{"compound": "LaPtGe", "space_group": "I41md", "method": "DFT (r2SCAN)", "density [g/cm³]": 9.76, "energy above competing phases [meV/atom]": -69, "cohesive energy [eV/atom]": 5.70, "states at Fermi level [per eV per atom]": 0.57}
{"compound": "AcGaGe", "space_group": "I41md", "method": "DFT-PBEsol", "net moment [μB/atom]": 0.0}
{"compound": "NaAg3S2", "space_group": "Fd-3m, no. 227", "method": "DFT (r2SCAN)", "volume [Å³/atom]": 20, "lab value": "volume 19.66 Å³/atom (diffraction)"}
{"compound": "Sc3Si5 on Si, Ca first, 1/3 In in plane 2, doped to 3 × 10²⁰ cm⁻³", "method": "Our DFT code (LDA)", "electron barrier [eV]": 0.426, "work of separation [J/m²]": 2.51, "Fermi level's depth in the slab's own bands [eV]": 0.00, "log10 of the p-type contact resistivity [Ω cm²]": -9.12}
{"compound": "As in Al12Ga24N36", "method": "VASP (PBE)", "level above the valence edge [eV]": 0.3077, "barrier to hole capture [eV]": 0.00511, "DLTS peak temperature [K]": 147, "radiative electron capture coefficient [10⁻¹³ cm³/s]": 8.28}
{"compound": "PbSi2O6", "space_group": "P-31m, no. 162", "method": "r2SCAN+rVV10", "volume [Å³/atom]": 10}
{"compound": "Ni3Pt (L12) at Pt richness 1", "method": "Our DFT code (PBE, five facets)", "mean work function [eV]": 5.18, "spread of the work function [meV]": 93, "mean surface stress [N/m]": 2.34}
{"compound": "Be3As2O6", "space_group": "I-43m, no. 217", "method": "DFT (r2SCAN)", "energy of formation [eV/atom]": -2.1}
{"compound": "Na2Ti8Os5Rh4", "space_group": "I4/mmm, no. 139", "method": "r2SCAN+rVV10", "volume [Å³/atom]": 16}
{"compound": "AgInTe2", "space_group": "I-42d", "method": "r2SCAN+rVV10", "volume [Å³/atom]": 33, "lab value": "volume 33.02 Å³/atom (diffraction)"}
{"compound": "Cs2Lu4Rh11", "space_group": "P-3m1, no. 164", "method": "DFT-PBE", "density [g/cm³]": 7.65, "energy above competing phases [meV/atom]": 112, "cohesive energy [eV/atom]": 5.18, "states at Fermi level [per eV per atom]": 0.98}
{"compound": "Gd3CNBr", "space_group": "P3m1, no. 156", "method": "DFT (r2SCAN)", "volume [Å³/atom]": 20}